formula, symmetry, system, functional, volume [Å³/atom], lab value
Y₅Zn₃, P6₃/mcm, -, SevenNet-0 (machine-learned potential), 26.3, -
C22H25Br2NO2S2Sn, P-1, -, rVV10, 11.3, -
La₃BiSe₂, P-3m1, -, GGA-PBEsol, 29.8, -
Ga₃Al₂N₄P, R3m, under uniaxial strain of -1.2% in the [0001] direction, PET-OMAD-S (machine-learned potential), 12.3, -
YWO₄, I4₁/a, under 3 GPa, PET-OMat-S (machine-learned potential), 12.1, -
gamma-Mg₂GeO₄, -, under 7.5 GPa, MACE-MPA-0+D3(BJ) (machine-learned potential), 9.8, Mg2GeO4 (Fd-3m) at ambient pressure: volume 10.01 Å³/atom (diffraction)
ErPtSb, F-43m, -, r²SCAN, 23.4, -
ScTi₂BiO₆, I4mm, -, PET-OMat-S (machine-learned potential), 14.8, -